First-principles data

Q: What does r2SCAN+rVV10 give for InScS₂ (R3̄m)?
A: The average volume per atom is 22.3 Å^3/atom.

Q: What does r2SCAN+rVV10 give for In₂ZnI₄ (P2₁)?
A: The average volume per atom is 38.1 Å^3/atom.

Q: What does DFT-r2SCAN give for LaO(OH) (P213)?
A: The average volume per atom is 13.3 Å^3/atom.

Task: estimate the DFT-r2SCAN result for PdNiLu₂ (Fm3̄m).
Answer: average volume per atom 18.8 Å^3/atom

Task: estimate the DFT-r2SCAN result for In4As2Se3 (P1).
Answer: average volume per atom 29.2 Å^3/atom

Q: What does DFT-r2SCAN give for PbSCNCl (C2/m)?
A: The average volume per atom is 22.2 Å^3/atom.
Experimentally, PbSCNCl (Pnma) has a volume of 20.74 Å³/atom (293 K, diffraction).

Task: estimate the r2SCAN+D4 result for AcHO (P4₂/mmc).
Answer: average volume per atom 16.9 Å^3/atom

Q: What does DFT-r2SCAN give for La3Mg2Si4B6 (Amm2)?
A: The average volume per atom is 16.1 Å^3/atom.

Task: estimate the DFT-r2SCAN result for Ba₃Ga₃Ge₂TaO₁₄ (P321).
Answer: average volume per atom 14.7 Å^3/atom

Task: estimate the DFT-r2SCAN result for In₅CoY (P4/mmm).
Answer: average volume per atom 22.0 Å^3/atom

Task: estimate the r2SCAN+rVV10 result for Ba2N (R-3m).
Answer: average volume per atom 34.7 Å^3/atom
In experiments on Ba2N (R-3m), the volume is 35.03 Å³/atom (293 K, diffraction).

Q: What does DFT-r2SCAN give for ScMgPt2 (Fm-3m)?
A: The average volume per atom is 16.6 Å^3/atom.

Task: estimate the rev-vdW-DF2 result for PSBr (Pbcm).
Answer: average volume per atom 30.4 Å^3/atom

Q: What does r2SCAN+rVV10 give for LiPO3 (Pna21)?
A: The average volume per atom is 13.5 Å^3/atom.
Experimentally, LiPO3 (P21/c) has a volume of 11.91 Å³/atom (diffraction).

Task: estimate the r2SCAN+rVV10 result for GaAcF₆ (R3̄).
Answer: average volume per atom 12.3 Å^3/atom

Task: estimate the DFT-PBEsol result for CuRuLa₂ (Fm3̄m).
Answer: average volume per atom 22.1 Å^3/atom